DFT results

## HfO2 in Pbcn, +1.5% uniaxial strain along [001]
LDA results
computed minimum direct band gap: 4.563 eV
experimental value: unstrained HfO2 (monoclinic, P21/c): smallest direct gap 5.61 eV (powder, 300 K, diffuse reflectance)

## phenyl cyanide in Pc
HSE06+D3 results
electron band mass: 2.12 m_0

## Hg2ZnS2Se in C2
PBEsol results
heat of formation: -0.31 eV per atom

## orthorhombic cadmium metatitanate in Pnma, ε_[001] = +1.6%, uniaxial
PET-OMAD-S (machine-learned potential) results
elastic strain energy: 2.009 meV atom⁻¹
σ_uniaxial (tensile > 0): 3.716 GPa

## Hg2Li2SrP2 in R-3m
PBEsol results
mean density of states in a window of roughly ±0.2 eV centred on EF: 0.511 states/eV per atom

## carbon bisulfide in Pa-3, at 1.5 GPa
PBEsol+D3(BJ) results
remark: doubtful: it includes the strain energy of another functional's geometry
enthalpy relative to the Pnma phase: 9.97 meV atom⁻¹

## In6WO12 in R-3
r²SCAN results
mass per unit volume: 7.506 g cm⁻³
nearest-neighbor distance averaged over all atoms: 2.024 Å
unit-cell parameter a: 9.536 Å
lattice parameter c: 8.973 Å
average distance from the In site to its 6 nearest neighbors: 2.199 Å
experimental value: a = 9.472, c = 8.939 Å (diffraction)

## Co2Ru3Mn in Amm2
SevenNet-l3i5 (machine-learned potential) results
cell volume per atom: 12.7 Å³ per atom

## W3NbS4Se4 in P-6m2
v2-sregTM results
mean density of states in a window of roughly ±0.4 eV centred on EF: 0.220 states/eV per atom

## BeCuGaSe3 in Cc, -1% biaxial strain in the (001) plane
PBEsol results
electron band mass: 0.12 m_0

## Ir4Mn in C2/m, at 2 GPa
PBEsol results
longest center-to-vertex distance in the Mn coordination polyhedron: 2.686 Å
ΔV/V: -0.587 %

## KIBr2 in R-3m
PET-OMat-S (machine-learned potential) results
heat of formation: -1.10 eV per atom

## potassium hexafluoroplatinate in P-3m1
PBEsol results
lowest zone-center optical phonon frequency (negative if imaginary): 31.43 cm-1
mean electronic dielectric constant ε∞: 2.442
directionally averaged long-wavelength refractive index: 1.563
Δn (ne − no): -0.047
experimental value: refractive index 1.532 (single crystal, middle principal value)

## SbInO3 in Pnma
GAM results
electron band mass: 0.83 m_0

## SiS3 in P21/m, at 1.5 GPa
rev-vdW-DF2 results
cell volume per atom: 17.4 Å³ per atom

## Ga5CsS8 in C2/m
r²SCAN results
cell volume per atom: 23.4 Å³ per atom